Compound  Space group  System  Functional  Result  lab value
Nd2Ni2Al(001) surface  No. 71  no spin  r2SCAN  work function Φ 2.24 eV  -
Li3AlVS4  No. 11  -  r²SCAN+rVV10  bulk modulus 54 GPa  -
Zr3Ti4N8  No. 166  -  r2SCAN  total magnetic moment per atom 0.00 Bohr magnetons per atom  -
HfZr2O6  No. 14  -  HSE06  total magnetic moment per atom 0.00 Bohr magnetons per atom  -
Tl2WO6  No. 150  -  r²SCAN+U  bulk modulus 135 GPa  -
BeV2O6  P-1  element: Na  r²SCAN+U  average binding energy per Na atom in the voids 2.61 eV; mean sodium intercalation potential 2.61 V; relative volume change on filling with sodium -6.4 %; inserted Na per f.u. 1; energy above competing phases after full Na insertion 97 meV atom⁻¹  -
CsZr4Si4Te4(010) surface  No. 65  -  r²SCAN+rVV10  surface formation energy 0.31 J/m²  -
Ti4Pt2C3  No. 164  -  r2SCAN  ΔHf -0.91 eV/atom  -
Ti2Ru4SnSi  No. 141  -  HSE06  theoretical E_gap 0.77 eV  -
chalcopyrite BeCN2  -  -  GW (G0W0 from r²SCAN)  theoretical E_gap 5.86 eV  -
β′-As2Te3  -  hydrogen at an interstitial site  the study of a defect (r²SCAN+rVV10, against HSE06's band edges)  formation energy of the defect with the Fermi level at mid-gap, under growth conditions that favour it 1.39 eV  -
CsCa2Cl5  P-1  -  r²SCAN+rVV10  ρ 2.30 g/cm^3; ΔE vs. competing phases 56 meV atom⁻¹; cohesive energy 4.15 eV/atom  -
CoAl3(10-12) surface  No. 194  no spin  r2SCAN  surface formation energy 1.63 J/m²  -
CuAlTa4Te4  P422  -  r²SCAN+rVV10  ρ 8.42 g/cm^3; ΔE vs. competing phases 49 meV atom⁻¹; cohesive energy 5.46 eV/atom; N(EF) 0.12 per eV per atom  -
AcAsS(100) surface  No. 62  -  r2SCAN  surface formation energy 0.53 J/m²  -
rutile (TiO2)  -  (100)-oriented surface, on: cation  r²SCAN+U  energy of adsorption of H2O at a metal or metalloid ion site -1.21 eV; energy of adsorption of NH3 at a metal or metalloid ion site -1.33 eV; E_ads(H2O) − E_ads(NH3) on a metal or metalloid ion 0.12 eV  -
chalcopyrite AgAlSe2  -  -  HSE06  theoretical direct gap Eg^dir 2.31 eV; theoretical band gap with SOC 2.26 eV  band gap = 2.55 eV, band gap = 2.55 eV (chalcopyrite)
NaMg5Cr4Si5O20(AsO4)  I-4c2  neutral O vacancy, O-rich  r²SCAN+U  E_f 2.95 eV  -
BaPdS  No. 194  -  r2SCAN  theoretical direct gap Eg^dir 0.17 eV  -
LiTlZn2O4  Pmn21  -  r²SCAN+rVV10  theoretical E_gap 0.75 eV  -
Pt7Te13(0001) surface  No. 143  -  r²SCAN+rVV10  hydrogen adsorption energy E_ads using this trial's XC functional -0.38 eV  -
GaZrTe3  No. 148  -  r²SCAN+rVV10  total magnetic moment per atom 0.00 Bohr magnetons per atom  -
Gd3Al5O12 garnet  -  -  PBEsol, at the excited state's structure  depth of the Ce³⁺ 5d level below the conduction band minimum 0.59 eV  -
Li2TiTeO6  No. 34  -  r2SCAN  ΔHf -2.19 eV/atom  -